Computed values

We ran r2SCAN meta-GGA on tin(II) bromide (SnBr2) in #136 and found that its atomic volume is 36.6 A^3/atom.
We ran revPBE on L10 MnPd in P4/mmm (remark: not the ground state) and found that its net magnetic moment μ is 2.20 Bohr magnetons per atom.
We ran GGA-PBEsol on CoNbO2S2 in Pm (at 8 GPa) and found that its lattice parameter a is 4.771 Å, its b lattice parameter is 3.292 Å, its length of lattice vector c is 4.772 Å, its calculated density is 5.497 g/cm^3 and its nearest-neighbor distance averaged over all atoms is 1.963 Å.
We ran PW91 on cubic rubidium cadmium chloride (at the lattice parameters of CsCdCl3) and found that its Voigt–Reuss–Hill shear modulus is 12.47 GPa, its E_VRH is 32.49 GPa, its elastic stiffness c11 is 49.43 GPa, its elastic stiffness c12 is 16.43 GPa and its elastic stiffness c44 is 10.33 GPa.
When MgZn3S2Se2 in #6 is calculated with GGA-PBE, the atomic volume is 22.6 A^3/atom.
We ran GGA-PBEsol on CoMoGe2 in #4 (+1% axial strain in the [010] direction) and found that its lattice parameter a is 4.803 Å, its b lattice parameter is 4.760 Å, its length of lattice vector c is 4.824 Å, its calculated density is 9.038 g/cm^3, its nearest-neighbor distance averaged over all atoms is 2.408 Å and its minimum first-shell distance around Co is 2.357 Å.
We ran GGA-PBE on hieratite (potassium hexafluorosilicate) (+3% (001) biaxial strain) and found that its calculated density is 2.487 g/cm^3, its nearest-neighbor distance averaged over all atoms is 1.995 Å, its minimum first-shell distance around Si is 1.711 Å, its longest Si bond length in the first coordination shell is 1.722 Å and its strain component in the direction normal to (001) is -2.439 %. Experimentally, unstrained K2SiF6 (hieratite, cubic, Fm-3m) has a density of 2.67 g/cm³ (specific gravity of mineral).
We ran GGA-PBEsol on rutile tin dioxide (+0.75% (110) biaxial strain) and found that its theoretical energy gap is 0.73 eV. When unstrained SnO2 (P42/mnm) is measured, the band gap is 3.6 eV (300 K, optical).
We ran GGA-PBE on LaPd3Se4 in #223 (-1.5% (110) biaxial strain) and found that its calculated density is 7.195 g/cm^3, its nearest-neighbor distance averaged over all atoms is 2.574 Å, its minimum first-shell distance around Se is 2.506 Å, its longest Se bond length in the first coordination shell is 2.516 Å and its strain component in the direction normal to (110) is 1.818 %.
We ran HSE06@PBE on ZrSi7C8 in #156 and found that its theoretical energy gap is 1.41 eV.
We ran rev-vdW-DF2 on WMo3Se8 in Imm2 and found that its ΔE_f is -0.65 eV per atom.
We ran GGA-PBE on Ag2CeAs2 in #164 (-1% (10-10) biaxial strain) and found that its atomic volume is 22.1 A^3/atom.
We ran DFT-LDA on dicobalt boride (Co2B) in #140 (+2% (001) biaxial strain) and found that its strain component in the direction normal to (001) is -2.058 %.
We ran TPSS on Al3PAs2 in #44 (remark: doubtful) and found that its electron band mass is 0.31 m₀.
We ran r2SCAN meta-GGA on 1T-hafnium disulfide in #164 (-1% (0001) biaxial strain) and found that its theoretical lowest direct band-gap energy E_dir is 2.106 eV.
When SnCdO2 in #99 is calculated with HSE06@PBE, the theoretical lowest direct band-gap energy E_dir is 1.490 eV.
We ran GW (G0W0 from PBE) on 1T-HfSe2 in P-3m1 and found that its theoretical lowest direct band-gap energy E_dir is 2.298 eV. Experimentally, HfSe2 (P-3m1) has a smallest direct gap of 2.02 eV (1T, reflectivity).
When Cs2AuBiBr6 in #123 is calculated with WC (remark: without LO-TO splitting), the highest optical phonon frequency at Γ is 163 1/cm.
When ordered GeS0.5Se0.5 in #31 is calculated with PBE0@PBE, the theoretical lowest direct band-gap energy E_dir is 2.386 eV. In the lab, GeS0.5Se0.5 (alloy, Pnma) shows a smallest direct gap of 1.38 eV (polarised absorption and photoreflectance).
We ran r2SCAN+rVV10 on tetradymite-type Sb2SeTe2 (+1% (0001) biaxial strain) and found that its total energy per atom referenced to zero strain is 1.535 meV atom⁻¹ and its average of the two in-plane principal stresses (tension taken as positive) is 0.811 GPa.
When Sr2TiNbSe6 in #123 is calculated with DFT-LDA (remark: doubtful), the DOS near E_F (about ±0.2 eV) is 0.408 states/eV per atom.
We ran PET-OMAD-S (machine-learned potential) on HfZrO4 in P4/nbm and found that its atomic volume is 10.9 A^3/atom.
We ran GGA-PBEsol on WRe7 in #47 (+3% axial strain in the [100] direction) and found that its theoretical energy gap is 0.00 eV.
We ran GGA-PBEsol on PbMg2SeTe2 in #8 and found that its lowest q = 0 optical phonon frequency ν_opt (minus sign if imaginary) is 15.84 1/cm, its mean electronic dielectric constant ε_∞ is 7.380 and its mean long-wavelength refractive index is 2.717.
We ran GGA-PBEsol on TaMoN2 in #156 (under uniaxial strain of +1% in the [0001] direction, other dimensions fixed) and found that its DOS near E_F (about ±0.2 eV) is 0.322 states/eV per atom, its total energy per atom referenced to zero strain is 2.370 meV atom⁻¹ and its longitudinal stress in uniaxial tension (+) or compression (−) is 7.594 GPa.
We ran RPBE+D3 on hcp magnesium (remark: doubtful) and found that its mean magnitude of the group velocity on the Fermi surface is 9.122 10⁵ m/s.
We ran GGA-PBEsol on Al7PAs6 in #146 and found that its atomic volume is 22.5 A^3/atom.
When a two-dimensional structure of Ge2NI is calculated with HSE06@PBE, the ionization potential (IP) is 5.50 eV.
We ran r2SCAN meta-GGA on In2AlSb3 in #20 and found that its calculated density is 5.198 g/cm^3, its nearest-neighbor distance averaged over all atoms is 2.733 Å, its lattice parameter a is 6.427 Å, its b lattice parameter is 19.25 Å, its length of lattice vector c is 6.422 Å and its mean distance d_avg of the 4 nearest atoms from the In site is 2.832 Å.
When LiCuO2 in #166 is calculated with MACE-MPA-0 (machine-learned potential) (remark: not the ground state), the atomic volume is 8.9 A^3/atom.
We ran GGA-PBEsol on Sc4YN5 in #139 (-1% axial strain in the [001] direction) and found that its DOS near E_F (about ±0.2 eV) is 0.029 states/eV per atom, its total energy per atom referenced to zero strain is 1.467 meV atom⁻¹ and its longitudinal stress in uniaxial tension (+) or compression (−) is -3.872 GPa.
We ran rigid-ion Morse (force field) on ordered Ge0.5Si0.5O2 in #46 and found that its atomic volume is 21.2 A^3/atom.